First-principles data

LDA predicts that MnCO3 [No. 13] (remark: not the ground state) has a calculated widest band gap in the vicinity of the Fermi level of 1.789 eV and a calculated energy gap between occupied and unoccupied states of 1.789 eV.
Measurements on undoped CuInS2 (tetragonal, I-42d) find a band gap of 1.5 eV (direct). HSE06 gives Ge substituting for Cu in chalcopyrite CuInS2 [I-42d] (1 in 8) a calculated widest band gap in the vicinity of the Fermi level of 0.928 eV and a calculated energy gap between occupied and unoccupied states of 0.000 eV.
HSE06 gives Na-site Pb (8-fold site) in sodium platinum selenide Na2PtSe2 [No. 36] (on 1 of 12 sublattice sites) a calculated widest band gap in the vicinity of the Fermi level of 1.690 eV and a calculated energy gap between occupied and unoccupied states of 0.000 eV.
DD-RSH-CAM predicts that Cd5HgSe6 [R3] has a calculated widest band gap in the vicinity of the Fermi level of 1.572 eV and a calculated energy gap between occupied and unoccupied states of 1.572 eV.
r2SCAN gives a neutral Al-site vacancy (site 3 of 4) in ordered Sc0.5Al0.5N [No. 6] (calculated in a cell of 32 atoms) (remark: doubtful: the cell, or its vacuum, may be too small for this result) a calculated widest band gap in the vicinity of the Fermi level of 1.509 eV and a calculated energy gap between occupied and unoccupied states of 0.743 eV.
GW (G₀W₀@r²SCAN) predicts that Li3IrO4 [P-1] (remark: doubtful) has a calculated widest band gap in the vicinity of the Fermi level of 2.009 eV.
PBE0 predicts that NaGeSbO5 [C2/c] has a calculated widest band gap in the vicinity of the Fermi level of 4.899 eV and a calculated energy gap between occupied and unoccupied states of 4.899 eV.
Experiment gives undoped Sr2TiO4 (I4/mmm) a band gap of 3.25 eV (powder, photoelectrochemical photocurrent spectrum). r2SCAN predicts that Mo substituting for Ti in Ruddlesden-Popper Sr2TiO4 [I4/mmm] (1 in 5) (remark: doubtful: the moment doesn't fit the electron count, so bands are partly filled on this k-mesh) has a calculated widest band gap in the vicinity of the Fermi level of 1.682 eV and a calculated energy gap between occupied and unoccupied states of 0.000 eV.
M05 predicts that S-site N (2-fold site) in In5As3S3 [No. 6] (on 1 of 9 sublattice sites) has a calculated widest band gap in the vicinity of the Fermi level of 1.791 eV, a calculated energy gap between occupied and unoccupied states of 1.791 eV, a total spin magnetic moment of the cell of 1 Bohr magnetons and a largest local spin magnetic moment μ_spin of 0.738 Bohr magnetons.
HSE06 gives Cu substituting for Zn in ZnGeO3 [Pnma] (1 in 8) a calculated widest band gap in the vicinity of the Fermi level of 3.692 eV, a calculated energy gap between occupied and unoccupied states of 3.692 eV, a total spin magnetic moment of the cell of 1 Bohr magnetons and a largest local spin magnetic moment μ_spin of 0.767 Bohr magnetons.
HSE06 gives Ta-site Ru in 6H-Ba4Ta2O9 [No. 176] (on 1 of 4 sublattice sites) (remark: doubtful) a calculated widest band gap in the vicinity of the Fermi level of 2.879 eV.
rVV10 gives Sn-site Ga in calcium tin bromide CaSn2Br6 [No. 12] (on 1 of 6 sublattice sites) a calculated widest band gap in the vicinity of the Fermi level of 1.494 eV and a calculated energy gap between occupied and unoccupied states of 0.000 eV.
PBEsol gives the bismuth indium oxide BiInO3 [No. 161] a calculated widest band gap in the vicinity of the Fermi level of 3.041 eV and a calculated energy gap between occupied and unoccupied states of 3.041 eV.
DD-RSH-CAM gives a neutral Te-site vacancy in Rb5NaO2Te [No. 123] (calculated in a cell of 36 atoms) a calculated widest band gap in the vicinity of the Fermi level of 1.478 eV, a total spin magnetic moment of the cell of 0.000 Bohr magnetons and a largest local spin magnetic moment μ_spin of 0.000 Bohr magnetons.
DD-PBE0+SOC gives triclinic CaGe2O5 a calculated widest band gap in the vicinity of the Fermi level of 5.702 eV and a calculated energy gap between occupied and unoccupied states of 5.702 eV.
HSE06 predicts that P-site Pb (next to 2 P) in mercury phosphide HgP2 [No. 96] (on 1 of 32 sublattice sites) has a calculated widest band gap in the vicinity of the Fermi level of 0.584 eV and a calculated energy gap between occupied and unoccupied states of 0.000 eV.